{"formula": "YSc₂InN₄", "sg": "P4/mmm", "xc": "PBEsol on HSE06 bands+SOC", "remark": "doubtful", "μ_h,ab (300 K) [cm² V⁻¹ s⁻¹]": 140.7, "300 K hole mobility along the crystallographic c axis [cm² V⁻¹ s⁻¹]": 93.00, "mean in-plane hole mobility at 300 K (plane of strain) [cm² V⁻¹ s⁻¹]": 140.7, "μ_h (300 K, perpendicular to the strained plane) [cm² V⁻¹ s⁻¹]": 93.00}
{"formula": "Rb₂PbZnF₆", "sg": "Fm3̄m", "xc": "DFT-PBEsol", "frequency of the lowest Γ-point optical mode (negative values denote imaginary frequencies) [1/cm]": -57.54, "average electronic part of the relative permittivity": 2.705, "polarization-averaged long-wavelength refractive index": 1.645, "birefringence n_∥ − n_⊥ relative to the optic axis": 0.000}
{"formula": "WGeSi", "sg": "Cmmm", "xc": "MS0", "formation enthalpy [eV/atom]": 0.0}
{"formula": "Fe3Si", "sg": "Fm-3m", "xc": "DFT-r2SCAN", "unit-cell edge length a [angstrom]": 5.625, "crystallographic density D_x [g/cm3]": 7.299, "mean nearest-neighbor separation [angstrom]": 2.436, "minimum distance from Fe to its nearest neighbors [angstrom]": 2.436, "maximum distance from Fe to its first-shell neighbors [angstrom]": 2.436, "experimental value": "a = 5.65 Å (D0_3, powder XRD), density 7.191 g/cm³ (single crystal, 293 K)"}
{"formula": "BaO₃", "sg": "Aea2", "case": "at 7.5 GPa", "xc": "DFT-PBEsol", "frequency of the lowest Γ-point optical mode (negative values denote imaginary frequencies) [1/cm]": -43.86, "average electronic part of the relative permittivity": 3.470, "polarization-averaged long-wavelength refractive index": 1.863}
{"formula": "Ca₃SiO", "sg": "Imma", "case": "-1% equibiaxial strain in (001)", "xc": "DFT-HSE06", "mean atomic volume [Å³/atom]": 21, "experimental value": "unstrained Ca3SiO (Pnma): volume 20.98 Å³/atom (diffraction)"}
{"formula": "Hf3S5Te", "sg": "P3m1", "xc": "vdW-DF3-opt1", "mean atomic volume [Å³/atom]": 23}
{"formula": "HgTe", "sg": "F4̄3m", "case": "+1.2% equibiaxial strain in (001)", "xc": "CAM-B3LYP", "remark": "doubtful: the run may have ended in a false, metastable or unconverged electronic or spin state", "strain energy [meV per atom]": 12.14, "⟨σ_∥⟩ (tension positive) [GPa]": 0.468}